DFT results

molybdenum disulfide, ultrathin sheet, +3% uniaxial strain along a shortest lattice vector
functional: DFT (PBE)
remark: without LO-TO splitting
highest Γ-point phonon frequency: 454 cm^-1

SbTaAs2Cl2 in P3m1, at 2 GPa
functional: PBE+D3(BJ)
lattice parameter a: 3.430 angstrom
c-axis lattice parameter: 12.65 angstrom
density: 6.745 g/cm3
mean nearest-neighbour (NN) spacing: 2.673 angstrom
shortest Sb–neighbor distance in the first coordination shell: 2.717 angstrom
longest Sb–neighbour distance in the first coordination sphere: 2.917 angstrom

CdS in P63/mmc
functional: PET-MAD-S 1.6 (machine-learned potential)
volume per atom: 20.5 Å³/atom
lab value: CdS (F-43m): volume 24.81 Å³/atom (diffraction)

Ti2Ga2SnGe in P4mm, -1.2% biaxial strain in the (001) plane
functional: DFT (PBEsol)
ε_⊥ (normal to the (001) plane): 0.666 %

B1 iron(II) oxide
functional: DFT (PBEsol)
net spin moment: 1.99 μ_B/atom

γ-silicon nitride in Fd-3m, at 16 GPa
functional: LAK
calculated band gap: 4.53 eV
lab value: Si3N4 (cubic spinel, Fd-3m) at ambient pressure: band gap 4.8 eV (powder, soft X-ray absorption and emission spectroscopy)

Co3NiRu4 in P4/mmm, on the lattice of Fe4Co3Ni
functional: DFT (PBEsol)
N(E) within ~0.2 eV of E_F: 1.522 states/eV per atom
spin polarization near E_F: -45.48 %
maximum site-projected spin moment: 1.301 Bohr magnetons

Nb2SSe2Te in P3m1, P3m1 order with 27% unlike pairs
functional: r2SCAN+D3(BJ)
volume per atom: 22.6 Å³/atom

Ag2NiZn in P4/mmm
functional: DFT (PBE)
N(E) within ~0.2 eV of E_F: 0.285 states/eV per atom
⟨v_F⟩: 6.449 10⁵ m/s

CsFeSiO4 in Pna21
functional: PBE+U
maximum site-projected spin moment: 4.250 Bohr magnetons

Ge3SSeTe in P3m1, -2.25% biaxial strain in the (11-20) plane
functional: HSE06@PBE
calculated smallest valence-to-conduction band gap at the same k-point: 0.760 eV

Ba2O6TiZr in P4/mmm
functional: r2SCAN meta-GGA
electron effective mass: 0.67 m_e